Computed values

AlBeGaLi2S5 (space group C2) was studied in r²SCAN+rVV10, where its volume per atom equals 18 Å3/atom.
The point defect H(i) in orthorhombic PdSe2 was studied in the study of a defect (r²SCAN+rVV10, against HSE06's band edges), where its defect formation energy at mid-gap under the most favorable growth conditions equals 1.46 eV.
HgO28Ru8Tl7 (space group R-3m) was studied in r2SCAN, where its ρ_calc equals 8.97 g/cc, its energy relative to the most stable decomposition products equals 0 meV atom⁻¹ and its cohesive energy equals 4.32 eV/atom.
Within PBEsol, C12Hf6KO6RbTi9 (space group P312) is found to have a ρ_calc of 7.38 g/cc, an energy relative to the most stable decomposition products of 38 meV atom⁻¹ and a N(EF) of 0.10 per eV per atom.
Within r²SCAN+U, with faces that a learned potential relaxed and DFT didn't, F6H8Ni12O14Zn (space group C2/m) (face: (2 0 1)) is found to have a formation energy of a 5 nm nanoparticle from MLIP-relaxed slabs (no DFT relaxation) of -1.408 eV/atom.
Within r2SCAN, a (103) slab of AlAs4Cs (space group Pnma) is found to have a γ_surf of 0.6 J/m2.
The (0001) surface of Au5Bi2Sb4 (space group P-3m1) was studied in r²SCAN+D4, where its E_vac − EF equals 3.9 eV.
Within HSE06, Y8Al3AsO19 (space group P21) is found to have a calculated smallest direct gap of 5.70 eV and a calculated Eg^SOC of 5.70 eV.
Ga2Te3 (space group P6_1) was studied in HSE06, where its calculated smallest direct gap equals 1.43 eV.
When CSi (R3m) is measured, the density is 3.21 g/cm³ (15R). When CSi (β (cubic), F-43m) is measured, the cohesive energy is 6.34 eV per atom. 15R-CSi was studied in r2SCAN, where its ρ_calc equals 3.22 g/cc, its energy relative to the most stable decomposition products equals -299 meV atom⁻¹ and its cohesive energy equals 6.44 eV/atom.
Within r²SCAN+U, LiAlV4O8 (space group I-4) is found to have a largest site-resolved magnetic moment of 1.44 μ_B, a magnetization of 0.00 T and a lowest energy among non-FM spin configurations, referenced to FM of -46 meV per magnetic atom.
TaNbO5 (space group Cm) was studied in HSE06, where its calculated band gap Eg equals 3.6 eV.
Within r2SCAN, GaPd2Sn3 (space group R3m) is found to have a ρ_calc of 8.31 g/cc, an energy relative to the most stable decomposition products of 31 meV atom⁻¹, a cohesive energy of 3.83 eV/atom and a N(EF) of 0.36 per eV per atom.
Bi4CsHf10RhZn3 (space group P4mm) was studied in r2SCAN, where its magnetization M equals 0.0 μB/atom.
AlGa2Li3S7Zn (space group P1) was studied in r²SCAN+rVV10, where its ρ_calc equals 2.90 g/cc, its energy relative to the most stable decomposition products equals 39 meV atom⁻¹ and its cohesive energy equals 3.91 eV/atom.
LuN4Pa3 (space group P4/nmm) was studied in r2SCAN, where its ρ_calc equals 13.05 g/cc, its energy relative to the most stable decomposition products equals 23 meV atom⁻¹, its cohesive energy equals 7.16 eV/atom and its N(EF) equals 0.55 per eV per atom.
Within r²SCAN+rVV10, I2Sb2V (space group R-3m) is found to have a magnetization M of 0.0 μB/atom.
EuHfS24Sc22Te12 (space group Pmm2) was studied in r²SCANh, where its volume per atom equals 25 Å3/atom.
Within r²SCAN+rVV10, Ag3LuS6Sb2 (space group R3) is found to have a volume per atom of 26 Å3/atom.
In the lab, CdCsTe3Tm (Cmcm) shows a volume of 36.54 Å³/atom (293 K, diffraction). Within r²SCAN+rVV10, CdCsTe3Tm (space group Cmcm) is found to have a volume per atom of 36 Å3/atom.
Within r2SCAN, Ba2O5Sc2 (space group Pbam) is found to have a shear modulus G of 54 GPa and a Young's modulus (Y) of 138 GPa.
Within derived from HSE06, and from the study of self-trapping (r²SCAN, with the carrier's self-interaction removed), with any spin-orbit correction, K2MgS2 (space group Ibam) is found to have a calculated band gap (including any spin-orbit correction) minus the self-trapped hole level depth of 2.81 eV.
NiScSi2 (space group Cmcm) was studied in r²SCAN+rVV10, where its enthalpy of formation equals -0.8 eV/atom.
In the lab, CrCs2O4 (Pnma) shows a volume of 20.71 Å³/atom (diffraction). CrCs2O4 (space group Pnma) was studied in r²SCANh, where its volume per atom equals 21 Å3/atom.
Within r²SCAN+rVV10, AlLaMnO6Sr (space group P4/nmm) is found to have a volume per atom of 11 Å3/atom.
Within r2SCAN, a (100) slab of AgIn23S48Sb8 (space group Pm) (remark: perhaps lowered by a distortion) is found to have a γ_surf of 0.3 J/m2.
Within the study of adsorption in HSE06+D4 (starting from r²SCAN's structures), a (110) slab of CrHfLiS4 (space group Imma) (slab: large) is found to have an energy of adsorption of CO from the D4-corrected HSE06 hybrid functional of -0.85 eV.
Ag2CsSSe3V (space group Ama2) was studied in G0W0 with spin-orbit coupling, where its calculated band gap Eg equals 1.9 eV.
The (121) surface of Tm3Pd3Ga8 (space group Immm) was studied in r2SCAN, where its E_vac − EF equals 4.2 eV.
As measured, CdSnO3 (phase not stated) has a bulk modulus of 185 GPa. CdSnO3 (space group R3c) was studied in r2SCAN, where its K0 equals 175 GPa.
CuGa2AsSe2 (space group I-4m2) was studied in r2SCAN, where its calculated band gap Eg equals 0.2 eV.
Within r²SCAN+rVV10, B6ErHoW (space group P6mm) is found to have a K0 of 226 GPa.